Computed values

formula; space group; system; functional; volume [Å³ per atom]; observed
hexagonal Hf3Zr3GeSi2; P-62m; -; DFT (r2SCAN); 20; -
monoclinic MgGeS3; C2/c; -; DFT (r2SCAN); 21; -
monoclinic molybdenum arsenide (Mo2As3); C2/m; (001) in-plane biaxial strain of +1.6%; DFT (r2SCAN); 18; -
cubic lithium hexahydridoplatinate(IV) (Li2PtH6); Fm-3m; +2% axial strain in the [110] direction; DFT (r2SCAN); 8; -
tetragonal intermetallic Fe4CoNi15; P4/mmm; at 12 GPa; hybrid DFT (HSE06); 11; -
tetragonal intermetallic Sc4FeAl3; P4/mmm; (001) in-plane biaxial strain of +1.6%; DFT-PBEsol; 18; -
monoclinic indium fluoride (In2F3); C2/m; (001) in-plane biaxial strain of +1.5%; SevenNet-l3i5 (machine-learned potential); 20; -
B2 CdLa; -; -; DFT-PBEsol; 29; volume 29.66 Å³/atom (diffraction)